Simulation summary

monoclinic Ag6AsPS8 (Pm, No. 6), uniaxial strain ∥ [100]: -0.8%
functional: HSE06
remark: without LO-TO splitting
ω_max(Γ): 533 cm^-1

tetragonal AlHf4N4 (I4/m, No. 87)
functional: r2SCAN
remark: without LO-TO splitting
ω_max(Γ): 551 cm^-1

MoPt2-type VPt2 (Immm)
functional: PBEsol
remark: without LO-TO splitting
ω_max(Γ): 234 cm^-1

scheelite-type calcium molybdate, uniaxial [001] strain of +2%, laterally clamped
functional: PBEsol
remark: without LO-TO splitting
ω_max(Γ): 876 cm^-1
expt.: unstrained CaMoO4 (I41/a): highest zone-centre phonon = 877 cm⁻¹ (Raman spectroscopy)

cubic IrPt3Si8 (Pm-3m, No. 221)
functional: HSE06
remark: without LO-TO splitting
ω_max(Γ): 434 cm^-1

orthorhombic RhPt2Cu (Pmmm, No. 47)
functional: HSE06
remark: without LO-TO splitting
ω_max(Γ): 217 cm^-1

tetragonal SnSi2CGe2 (I-4m2, No. 119)
functional: r2SCAN
remark: without LO-TO splitting
ω_max(Γ): 528 cm^-1

tetragonal Fr3YF6 (I4/m, No. 87)
functional: PET-MAD-S 1.6+D3(BJ) (machine-learned potential)
remark: without LO-TO splitting
ω_max(Γ): 441 cm^-1